DFT results

Compound  Symmetry  Case  Method  Computed band gap [eV]  measured
AlHf4B2Te  P-6m2  in the Hf4AlC2Te lattice  r²SCAN  0.0  -
PtVGe  P21/m  biaxially strained by +4.5% in the (100) plane  HSE06  0.0  -
Ca3AlGaAs4  C2  -  MGGAC  1.8  -
HfV3P2  I4mm  +1.5% biaxial strain in the (110) plane  r²SCAN+SOC  0.0  -
fcc elemental silver  -  biaxially strained by -1.5% in the (111) plane  HSEsol  0.0  unstrained Ag (Fm-3m): band gap 0 eV (a metal, no gap)
SnSiGe2  P3m1  (0001) plane strained biaxially by +3%, remaining dimensions unchanged  HSE06  0.0  -
Cd2Mg4TeSe5  P1  -1% axial strain in the [001] direction  TPSSh  2.6  -
HfSe2Cl2  P-1  -  HISS+SOC  2.7  -
Zn2Pb3Se5  C2/m  -  HSE06  0.6  -
ScInCu2O4  C2/m  in the Cu2InAlO4 lattice  GW (G₀W₀@HSE06)  3.3  -
MgZn3S2Se2  Cmm2  -  HSE06  2.9  -
Na3NbSe4  I-43m  -  HSE06  2.1  -
Ir9Cd2Mg  Imm2  -  HSE12  0.0  -
RuCdF6  R-3  -  LDA  0.0  -
AuAg2Ti  I4/mmm  -  HSEsol  0.0  -
SnGeO4  I-4m2  biaxially strained by -0.8% in the (001) plane  HSE06  3.2  -